First-principles data

PBE predicts that the (001) surface plane of monoclinic TiGe2O6 (C2) (17.6 Å film) has a mean nearest-neighbour distance of 1.766 Å, a height difference between the highest and lowest nuclei in the film of 14.87 Å and a shortest interatomic distance of 1.752 Å.

PBEsol predicts that tetragonal AuCuAl4 intermetallic (I422) has a near-Fermi-level density of states (DOS, window half-width ≈ 0.4 eV) of 0.331 states/eV per atom.

PBEsol gives trigonal TiSTe (P3m1) (remark: doubtful) a near-Fermi-level density of states (DOS, window half-width ≈ 0.2 eV) of 0.404 states/eV per atom.

LDA gives the (100) surface plane of tetragonal VCoCu intermetallic (I4mm) (4.5 Å film) a near-Fermi-level density of states (DOS, window half-width ≈ 0.2 eV) of 1.391 states/eV per atom, a DOS spin polarization near E_F of -24.97 % and a largest atomic spin magnetic moment of 1.088 μ_B.

PBE+D3(BJ) predicts that the (11-20) surface plane of rhombohedral TlGaPAs (R3m) (4.1 Å film) (remark: doubtful: it includes the strain energy of another functional's geometry) has a surface energy per unit area of 0.57 J/m^2.

PET-OMat-S (machine-learned potential) predicts that the (110) surface plane of cubic AgCuNiSn intermetallic (F-43m) (8.9 Å film) has a surface energy per unit area of 0.78 J/m^2.

r²SCAN gives a 2D sheet of trigonal HfSSe (P3m1) (3 layers) a calculated min. direct gap of 1.835 eV.

PBEsol gives YScInN3 (P2/m) (remark: doubtful) an electron band mass of 0.46 m_0.

PBE predicts that a sheet of MoSeS (P-3m1) (2 layers) has an E_vac − E_CBM of 4.59 eV.

PBEsol predicts that the Ge_P defect (next to 2 Al and 2 In) in orthorhombic InGaAlP3 (indium gallium aluminum phosphide) (Imm2) (1 in 15) has a calculated largest gap near E_F of 1.090 eV and a calculated E_LUMO − E_HOMO of 0.000 eV.

As measured, KCl (Fm-3m) has an electron affinity of 0.6 eV (published photoelectric threshold minus luminescence-excitation gap). PBEsol predicts that the (110) surface plane of B2 muriate of potash (Pm-3m) (8.1 Å film) has an E_vac − E_CBM of 1.42 eV.

r2SCAN+D3(BJ) predicts that Ta substituting for Zr in Zr2TiSe6 (C2/m) (1 in 6) has a substitution energy E_sub of 2.06 eV.